Computed values

DFT-PBE gives SnSiGe2 (space group P3m1) (-1.5% uniaxial strain along [1-100]) a volume of 26 Å³/atom. MACE-MPA-0 (machine-learned potential) predicts that monoclinic RbH₂PO₄ (space group P2₁/c) has a volume of 14 Å³/atom. Measurements on it find a volume of 13.69 Å³/atom (diffraction).